First-principles data

At the DFT (PBEsol) level, Pt3Mn6W2Mo (C2/m) shows a formation energy of -0.14 eV/atom.

At the BLYP level, TaLa2NaS4O2 (P1) shows a volume of 23.0 Å³/atom.

At the sX-LDA level, M'-TaYO4 (P2/c) (applied [010]–[100] shear of +3%) shows a calculated smallest direct gap of 5.728 eV. In experiments on unstrained TaYO4 (C2/c), the band gap is 5.0 eV (transmittance).

According to DFT (PBEsol), AlBP2 (R3m) (uniaxial ε_[0001] = +2%, ε⊥ = 0) has a calculated band gap of 0.25 eV.

At the optB88-vdW level, MnSiO3 (R-3) (remark: doubtful) shows a mean electron effective mass of 7.26 m_e.

At the DFT (r2SCAN) level, CdCs2Br (Cmcm) shows a formation energy of -1.05 eV/atom.

According to BLYP, Sr3GeO5 (P-43m) has a static dielectric constant of 13.1.

According to DFT (PBEsol), Sc3Ga2Al2N7 (R-3m) (on the lattice of Sc3In2Al2N7) (remark: without LO-TO splitting) has a highest zone-center phonon frequency of 657 cm-1.